First-principles data

According to B3LYP, CdSiO₃ [Cm] has a computed band gap of 1.55 eV. As measured, CdSiO3 (P21/c) has a band gap of 5.1 eV (powder, 10 K, synchrotron UV-VUV luminescence excitation edge).